With r²SCAN, we obtain for Ti2NF2 MXene a net moment of 0.0 μB per atom. With r²SCAN, we obtain for Sn9Ru4Pu11 (Cmmm, No. 65) a volume of 24 Å³ per atom. With r²SCAN, we obtain for Zn2SrSb2 (P-3m1, No. 164) an energy of formation of -0.6 eV per atom. Calculations on Ga2Si2O7 (P-1) with r²SCAN yield a net moment of 0.0 μB per atom. Calculations on Mn13Ge2 (P-1, No. 2) with r2SCAN+rVV10 yield an energy of formation of 0.0 eV per atom. With r2SCAN+rVV10, we obtain for Hf3Te (P4/nmm, No. 129) a density of 11.56 g/cm³, an energy above competing phases of 57 meV/atom, a cohesive energy of 6.03 eV/atom and a states at Fermi level of 0.86 per eV per atom. Calculations on a (110) slab of RhNb36Si23 (Pmm2, No. 25) with r²SCAN yield a surface energy of 2.2 J/m². With r2SCAN+rVV10, we obtain for GaTeCl (Pnnm, No. 58) an energy of formation of -0.9 eV per atom. Experimentally, Pr3Si2 (P4/mbm) has a density of 6.044 g/cm³ (X-ray). Calculations on Pr3Si2 (P4/mbm) with r²SCAN yield a density of 5.84 g/cm³, an energy above competing phases of 0 meV/atom and a states at Fermi level of 0.70 per eV per atom. In the lab, WO2 (P21/c) shows a density of 10.8 g/cm³ (monoclinic, 298 K) and a cohesive energy of 6.71 eV per atom (heats of formation). Calculations on monoclinic WO2 (P21/c) with r²SCAN yield a density of 10.77 g/cm³, a cohesive energy of 6.64 eV/atom and a states at Fermi level of 0.129 per eV per atom. With LDA, we obtain for Al2V5C3 (R-3m, No. 166) (compare: mixture) a theoretical band gap in LDA of 0.00 eV. With r²SCAN, we obtain for GaZr3C (Cmcm, No. 63) a bulk modulus of 140 GPa. With r²SCAN, we obtain for Ga2CoHf6 (P-62m, No. 189) (non-spin-polarized) an energy of formation of -0.4 eV per atom. With r2SCAN+rVV10, we obtain for Sc4AsSe3 (Pmmm, No. 47) an energy of formation of -1.8 eV per atom. With r²SCAN, we obtain for V47AuN24 (Cm, No. 8) a volume of 10 Å³ per atom. Calculations on a (01-15) slab of AlCu2Ca (R-3m, No. 166) with r²SCAN yield a work function of 3.1 eV. With r²SCAN, we obtain for W3Nb2Ta4 (P-3m1, No. 164) a density of 15.71 g/cm³, an energy above competing phases of 16 meV/atom, a cohesive energy of 7.68 eV/atom and a states at Fermi level of 0.93 per eV per atom. Measurements on PtBa (P63/mmc) find a volume of 30.01 Å³/atom (293 K, diffraction). Calculations on PtBa (P63/mmc, No. 194) with r²SCAN yield a volume of 30 Å³ per atom. With HSE06, we obtain for Mg2NF (I41/amd) a theoretical band gap of 3.6 eV. Calculations on the (01-12) surface of Mg2Ni2Ta2O9 (P-3c1) with r2SCAN+U yield a surface energy of 1.2 J/m². With DD-r2SCANH with spin-orbit coupling, we obtain for ZnMgK2F6 (P4/mmm, No. 123) an excess of the least direct gap over the band gap by DD-r2SCANH of 0.58 eV. With r²SCAN, we obtain for MoMg7Pr24 (P4/mmm, No. 123) (remark: 4f moments left out) a net moment of 0.0 μB per atom. Calculations on Sn5Ni3Li4O16 (P1, No. 1) with HSE06 yield an energy of formation of -1.7 eV per atom. With r²SCAN, we obtain for the (231) surface of Ta4Ir (I4/m) a surface energy of 3.0 J/m². Calculations on ScCuIn2 (I4/mmm) with r2SCAN+rVV10 yield a shear modulus of 46 GPa and a Young's modulus of 118 GPa. With r2SCAN+rVV10, we obtain for a (10-10) slab of NiAs-type zirconium monotelluride a work function of 3.7 eV. Calculations on Na on Cd's site in CdBe4Te5 (I-4m2) with the study of a defect (r2SCAN+rVV10, against HSE06's band edges) yield a defect's formation energy in mid-gap, under the growth that favours it of -0.06 eV. With GGA-PBEsol, we obtain for Ti4TaN4 (I4/m) a shear modulus of 160 GPa and a Young's modulus of 402 GPa. Experimentally, NaAl(SO4)2 (C2/m) has a density of 2.85 g/cm³ (monoclinic). Calculations on NaAl(SO4)2 (C2/m) with r²SCAN yield a density of 2.90 g/cm³, an energy above competing phases of -5 meV/atom and a cohesive energy of 4.76 eV/atom. Calculations on a (331) slab of Zr5N2 (C2/c, No. 15) with r2SCAN+rVV10 yield a surface energy of 2.3 J/m². Calculations on Cu7Si (P-6m2, No. 187) with r²SCAN yield a volume of 11 Å³ per atom. Calculations on Ag2BaF4 (I41/a, No. 88) with HSE06 yield a theoretical band gap of 3.4 eV.